First-principles data

With r2SCAN, we obtain for TaNiGa (F-43m) (+2% (001) biaxial strain) a softest optical mode frequency at q = 0 (negative if unstable) of 185.8 1/cm.

With MACE-MPA-0 (machine-learned potential), we obtain for RuAl5 (Pmmm) a softest optical mode frequency at q = 0 (negative if unstable) of 114.5 1/cm.

With PBEsol, we obtain for Mg2LiNi (P4/mmm) a softest optical mode frequency at q = 0 (negative if unstable) of 114.9 1/cm, a phonon-limited basal-plane resistivity at room temperature of 12.62 micro-ohm cm, a ρc (phonon-limited, 300 K) of 17.28 micro-ohm cm, an electron-phonon coupling constant λ of 0.366 and an electron mean free path at room temperature of 7.754 nm.

Calculations on Cs2RbAsF6 (Fm-3m) (under uniaxial strain of +1.6% in the [110] direction, other dimensions fixed) with PET-MAD-S 1.6 (machine-learned potential) yield a softest optical mode frequency at q = 0 (negative if unstable) of -67.39 1/cm.

With MACE-MPA-0 (machine-learned potential), we obtain for Sr2ScTaO6 (I4/m) a softest optical mode frequency at q = 0 (negative if unstable) of -58.12 1/cm.

Calculations on KPN2 (Fd-3m) with HSE06 yield a softest optical mode frequency at q = 0 (negative if unstable) of -219.0 1/cm.

Calculations on Ru5Ni (P-6m2) (10 GPa) with PBEsol yield a softest optical mode frequency at q = 0 (negative if unstable) of 87.42 1/cm.

Calculations on Nb3MoRu2 (P4/mmm) with r2SCAN yield a softest optical mode frequency at q = 0 (negative if unstable) of 89.10 1/cm.

With PBEsol, we obtain for Fr2BaCl4 (I4/mmm) (lattice parameters set to Fr2PbCl4 values) a softest optical mode frequency at q = 0 (negative if unstable) of -48.93 1/cm.

With PBEsol, we obtain for PtNiSi (P4_2/mmc) a softest optical mode frequency at q = 0 (negative if unstable) of 110.9 1/cm, a phonon-limited basal-plane resistivity at room temperature of 8.906 micro-ohm cm, a ρc (phonon-limited, 300 K) of 6.096 micro-ohm cm, an electron-phonon coupling constant λ of 0.280 and an electron mean free path at room temperature of 18.28 nm. As measured, PtNiSi (P-62m) has a resistivity of 273 μΩ cm (polycrystal, 300 K, four-probe).

Calculations on Ba2Sb (Fm-3m) with PET-OMat-S (machine-learned potential) yield a softest optical mode frequency at q = 0 (negative if unstable) of 77.43 1/cm.

Calculations on delafossite copper indium oxide (R-3m) (sheared by +3.6% between the [0001] and [1-100] axes) with PBEsol yield a softest optical mode frequency at q = 0 (negative if unstable) of 124.2 1/cm.

Calculations on Pd4Ni (I4/mmm) (uniaxial strain ∥ [110]: -2%) with MACE-MPA-0 (machine-learned potential) yield a softest optical mode frequency at q = 0 (negative if unstable) of 81.42 1/cm.

With PET-OMAD-S (machine-learned potential), we obtain for ZrW2AlC2 (P6_3/mmc) a softest optical mode frequency at q = 0 (negative if unstable) of 53.70 1/cm.

Calculations on BeCdGeS3O (P1) (+2% (010) biaxial strain) with PBEsol yield a softest optical mode frequency at q = 0 (negative if unstable) of 83.63 1/cm, an average ε∞ of 5.875 and a directionally averaged long-wavelength refractive index of 2.424.

Calculations on CSbO3 (R-3m) (on the lattice of CBiO3) with r2SCAN+D3(BJ) yield a softest optical mode frequency at q = 0 (negative if unstable) of -179.4 1/cm.

With PET-MAD-S 1.6 (machine-learned potential), we obtain for BaLu3 (P4/mmm) a softest optical mode frequency at q = 0 (negative if unstable) of 45.70 1/cm.

With PBEsol, we obtain for CdCN2 (cadmium cyanamide) (R-3m) (uniaxial strain ∥ [1-100]: +1.5%) a softest optical mode frequency at q = 0 (negative if unstable) of 183.8 1/cm and an in-plane (⊥ c) lattice thermal conductivity at room temperature of 5.225 W m⁻¹ K⁻¹.

With r2SCAN, we obtain for ZrW2Mo5 (I4/mmm) (lattice parameters set to TaW2Mo5 values) a softest optical mode frequency at q = 0 (negative if unstable) of 127.3 1/cm.

Calculations on SrCaMgAsSb (Cmc21) with PBEsol yield a softest optical mode frequency at q = 0 (negative if unstable) of 56.20 1/cm.

With PBEsol, we obtain for δ-gallium oxide (1.5 GPa) a softest optical mode frequency at q = 0 (negative if unstable) of 140.5 1/cm, an average ε∞ of 4.302, a directionally averaged long-wavelength refractive index of 2.074 and a ne − no of 0.000. When Ga2O3 (C2/m) at ambient pressure is measured, the electronic permittivity is 3.72 (square of refractive index) and the refractive index is 1.93.

With PET-OMat-S (machine-learned potential), we obtain for ScPdCu (Cmcm) a softest optical mode frequency at q = 0 (negative if unstable) of 74.79 1/cm.

Calculations on Mg2PdIn (P4/mmm) with LDA yield a softest optical mode frequency at q = 0 (negative if unstable) of 73.81 1/cm.

Calculations on Cu3Au-type TiIr3 (-1% (111) biaxial strain) with HSE06 yield a softest optical mode frequency at q = 0 (negative if unstable) of 136.9 1/cm.